DFT results

Lu2ZnTiO6 (space group R-3)
functional: SevenNet-0 (machine-learned potential)
softest optical mode frequency at q = 0 (negative if unstable): 108.4 cm⁻¹

TaVPt$_6$ (space group Cmmm), +2.4% isotropic strain within the (001) plane
functional: HSE12s
net magnetization: 0.23 μB per atom

Pt3S8 (space group R-3)
functional: GGA-PBEsol
atomic volume: 17.7 Å^3/atom

PtNi$_2$Al (space group I$\bar{4}$m2)
functional: rMS-RPBEl
atomic volume: 12.4 Å^3/atom

TiNbVW (space group F-43m)
functional: GGA-PBEsol
remark: without LO-TO splitting
highest optical phonon frequency at Γ: 242 cm⁻¹

LiO8 (space group Cm)
functional: GGA-PBEsol
atomic volume: 10.5 Å^3/atom

Ba$_2$AuIn$_3$ (space group Cm)
functional: HSE
near-Fermi-level density of states (DOS, window half-width ≈ 0.2 eV): 0.555 states/eV per atom

Sn$_5$Ge$_4$Si$_3$ (space group P3m1)
functional: PET-MAD-S 1.6 (machine-learned potential)
stiffness matrix element C44: 23.54 GPa
ν$_{VRH}$: 0.283
calculated Vickers hardness (empirical relation): 4.280 GPa
polycrystalline longitudinal sound velocity: 4.347 km/s
transverse sound velocity v$_t$ of the polycrystalline aggregate: 2.393 km/s
elastic-constant Debye temperature T$_D$: 264.4 K

ScAlN$_2$ (space group P3m1)
functional: r²SCAN
softest optical mode frequency at q = 0 (negative if unstable): 211.7 cm⁻¹
directionally averaged lattice thermal conductivity κ$_L$ at 300 K: 71.31 W m⁻¹ K⁻¹
in-plane (⊥ c) lattice thermal conductivity at 300 K: 78.29 W m⁻¹ K⁻¹
κ$_L$,c(300 K): 57.36 W m⁻¹ K⁻¹
lattice thermal conductivity (κ$_{xx}$ + κ$_{yy}$ + κ$_{zz}$)/3 at 300 K with one isotope per element: 71.35 W m⁻¹ K⁻¹

SrCaSe6 (space group P-4)
functional: HISS+SOC
calculated minimum direct band gap: 2.440 eV

Al$_2$AuCu$_9$ (space group P$\bar{3}$m1)
functional: GGA-PBEsol
near-Fermi-level density of states (DOS, window half-width ≈ 0.4 eV): 0.306 states/eV per atom
ω$_{max}$(Γ) of the simulation cell: 300.2 cm⁻¹
energy relative to the composition-weighted average of AuCu$_3$ and AlCu$_3$ in their Pm$\bar{3}$m forms: 13.51 meV/atom

Pt$_5$S$_3$Se$_5$Te$_2$ (space group P3m1), -3% isotropic strain within the (0001) plane
functional: r²SCAN+D3(BJ)
near-Fermi-level density of states (DOS, window half-width ≈ 0.4 eV): 0.203 states/eV per atom
ΔE vs. the undeformed cell: 21.37 meV/atom
mean biaxial stress (tension positive): -5.278 GPa

MgCd$_2$ZnS$_4$ (space group P3m1)
functional: HSE
calculated minimum direct band gap: 2.624 eV

Nb$_2$MoO$_8$ (space group P1), +0.8% isotropic strain within the (001) plane
functional: r²SCAN
static dielectric constant ε$_0$: 20.7

PoTeSe$_4$ (space group P2/m), [100]–[010] shear strain: +5.4%
functional: PET-MAD-S 1.6+D3(BJ) (machine-learned potential)
softest optical mode frequency at q = 0 (negative if unstable): 19.42 cm⁻¹

W$_6$B$_3$C (space group Amm2)
functional: HSE12
near-Fermi-level density of states (DOS, window half-width ≈ 0.2 eV): 0.367 states/eV per atom

VWGe (space group P$\bar{6}$2m)
functional: GGA-PBEsol
calculated E$_{gap}$: 0.00 eV

Sr$_2$HfZr$_2$O$_8$ (space group C2/m)
functional: EV93
orientationally averaged electronic relative permittivity ε$_r$,∞: 3.700
static refractive index n(0) averaged over directions: 1.923

Ti6CN5 (space group P-3m1)
functional: LDA
atomic volume: 9.2 Å^3/atom

CaLu$_2$SbN (space group P4/mmm)
functional: HSE
remark: doubtful: it includes the strain energy of another functional's geometry
ΔE$_f$: -1.00 eV atom⁻¹

InAl$_3$Sb$_2$As$_2$ (space group Amm2)
functional: SevenNet-0 (machine-learned potential)
softest optical mode frequency at q = 0 (negative if unstable): 48.58 cm⁻¹

YScAl2N4 (space group P2/m)
functional: WC
calculated E$_{gap}$: 0.56 eV

AgAl$_5$ (space group P$\bar{1}$)
functional: EAM (force field)
arithmetic mean of the Voigt and Reuss shear moduli: 27.21 GPa
Young's modulus (Voigt–Reuss–Hill average): 74.20 GPa
ν$_{VRH}$: 0.364
polycrystalline longitudinal sound velocity: 5.611 km/s
transverse sound velocity v$_t$ of the polycrystalline aggregate: 2.596 km/s
elastic-constant Debye temperature T$_D$: 341.0 K

Si$_3$Ge$_2$Sn (space group P3m1), uniaxial strain ε = -0.8% along [0001]
functional: HSE
calculated E$_{gap}$: 0.51 eV

InN (space group F-43m)
functional: WC
atomic volume: 15.9 Å^3/atom
experiment: InN (P63mc): volume = 15.39 Å³/atom (diffraction)

Ba$_2$MgSe$_2$Cl$_2$ (space group I4/mmm), at the lattice parameters of Ba$_2$MgS$_2$Cl$_2$
functional: evGW0@r²SCAN
calculated minimum direct band gap: 3.938 eV

Li2HfN2 (space group P-3m1)
functional: r²SCAN0
calculated E$_{gap}$: 3.96 eV

CaC$_2$N$_2$Se$_2$ (space group C2/c), uniaxial strain ε = +1.2% along [010]
functional: r²SCAN
atomic volume: 19.0 Å^3/atom

PtPbBiO$_6$ (space group P312)
functional: HSE
calculated E$_{gap}$: 0.00 eV

MgThI$_2$Br$_4$ (space group C2/m)
functional: SevenNet-l3i5+D3(BJ) (machine-learned potential)
ΔE$_f$: -1.70 eV atom⁻¹

Pd5AuCu2 (space group I4/mmm)
functional: rev-vdW-DF2
remark: doubtful: it includes the strain energy of another functional's geometry
ΔE$_f$: -0.07 eV atom⁻¹

TaPt$_5$ (space group Cmmm)
functional: r²SCAN+SOC
near-Fermi-level density of states (DOS, window half-width ≈ 0.2 eV): 0.687 states/eV per atom